Simulation summary

Q: What does a Pourbaix diagram (r2SCAN, with tabulated energies of ions and oxides) give for brookite (TiO2) (pH: 0)?
A: The driving force to decompose in water at pH 0 and 1.23 V is 0.05 eV per atom, the share of its atoms other than O and H that dissolve or leave as gas at pH 0 and 1.23 V is 100 % and the volume of the solids with oxygen that it turns into at pH 0 and 1.23 V, over its own is 0.0.